Experiment gives ZnTe (P63mc) a band gap of 2.3 eV (nanostructure, micro-photoluminescence of single nanowires at room temperature).
Q: What does HSE give for wurtzite ZnTe (+3% (11-20) biaxial strain, out-of-plane dimension fixed)?
A: The theoretical smallest direct gap is 1.769 eV, the strain energy Es is 17.16 meV atom⁻¹ and the average in-plane stress (tensile positive) is 2.968 GPa.

Q: What does GGA-PBEsol give for PdAlSn (F-43m)?
A: The density of states N(E) averaged over approximately EF ± 0.2 eV is 0.327 states/eV per atom, the average Fermi velocity is 10.24 10⁵ m/s, the VRH shear modulus G is 32.39 GPa, the E_VRH is 88.20 GPa, the stiffness matrix element C11 is 142.8 GPa and the stiffness matrix element C12 is 88.13 GPa.

Q: What does rev-vdW-DF2 give for Cl5 Rb2 S1 Ta1 (I4mm)?
A: The E_f is -1.9 eV per atom.

Task: estimate the DD-r²SCANH result for Br4 Cs1 In1 Rb2 (P2/m) (+2.4% uniaxial strain parallel to [010]).
Answer: theoretical E_gap 5.4 eV

When HgF2 (Fm-3m) is measured, the volume is 14.17 Å³/atom (diffraction).
Task: estimate the HSE result for cubic HgF2.
Answer: average volume per atom 14 Å³ per atom

Q: What does HSE give for Al1 In3 N3 Sb1 (Cm)?
A: The E_f is 0.0 eV per atom.

Task: estimate the evGW0@PBEsol result for Ba1 Mg2 S3 (Immm).
Answer: theoretical E_gap 3.4 eV

Task: estimate the SevenNet-0 (machine-learned potential) result for Sr3Ta2O8 (R-3m) (remark: without LO-TO splitting).
Answer: ω_max(Γ) 868 cm^-1

Q: What does r²SCAN give for Ga1 P1 Sc2 (Cmcm) ((001) plane strained biaxially by +0.5%)?
A: The lattice parameter a is 3.877 Å, the b lattice parameter is 21.14 Å, the lattice constant c is 3.823 Å, the density ρ is 4.041 g cm⁻³, the mean NN distance is 2.560 Å and the minimum first-shell coordination distance d_min of Ga is 2.517 Å.

Q: What does optB88-vdW give for Al2 As3 Ga2 P1 (Pmm2)?
A: The average volume per atom is 23 Å³ per atom.

Q: What does MACE-MPA-0 (machine-learned potential) give for Hf1 P2 Ti3 (I4mm)?
A: The lowest zone-center optical phonon frequency (negative if imaginary) is 113.3 cm^-1.

Task: estimate the DFT-LDA result for AgLaCoAl2 (P4/mmm) (on the lattice of MgLaCoAl2).
Answer: density of states N(E) averaged over approximately EF ± 0.2 eV 0.660 states/eV per atom and maximum local spin moment 0.000 μB

Q: What does GGA-PBEsol give for Pd2 Si3 (P63/mmc) (+2.4% uniaxial strain parallel to [0001])?
A: The theoretical E_gap is 0.0 eV.

Task: estimate the r²SCAN result for Hg1 Mg2 Te4 Zn1 (Pmm2) ((100) plane strained biaxially by +1.6%) (remark: doubtful).
Answer: mean clamped-ion dielectric constant 7.102 and orientationally averaged refractive index in the long-wavelength limit 2.665

Q: What does r²SCAN give for Al2 Ga2 N3 P1 (Pmm2)?
A: The average volume per atom is 13 Å³ per atom.

Task: estimate the LMBJ result for Au2 Cd1 Se4 Si1 (I-42m).
Answer: electron band mass 0.07 mₑ

Q: What does GGA-PBEsol give for MgCdZn2Se2S2 (C2) (-2.25% biaxial strain in the (001) plane)?
A: The theoretical E_gap is 1.6 eV.

Experiment gives H1 Na1 Se1 (II, R-3m) a formation enthalpy of -27.8 kcal/mol.
Q: What does GGA-PBEsol give for H1 Na1 Se1 (C2)?
A: The E_f is -0.6 eV per atom.

Task: estimate the GGA-PBEsol result for Au2 Cs1 F8 K1 (Imm2) (fixed CsRbAu2F8 cell).
Answer: mean NN distance 2.087 Å and average distance from the K site to its 12 nearest neighbors 3.137 Å

Q: What does TPSS give for Al1 La1 S1 Se1 (Pm)?
A: The average volume per atom is 23 Å³ per atom.

Q: What does HLE17 give for Au2 In2 S1 Se3 (Pm)?
A: The electron band mass is 0.39 mₑ.

Q: What does optB88-vdW give for Ag2 B1 O4 Sc1 (I-4) (+1.2% shear deformation between [100] and [001])?
A: The theoretical E_gap is 1.0 eV.

Q: What does HSE give for In3Al3P5As (Cm)?
A: The lowest zone-center optical phonon frequency (negative if imaginary) is 60.13 cm^-1.

Task: estimate the rev-vdW-DF2 result for S1 Sn1 Te1 (P63mc).
Answer: average volume per atom 27 Å³ per atom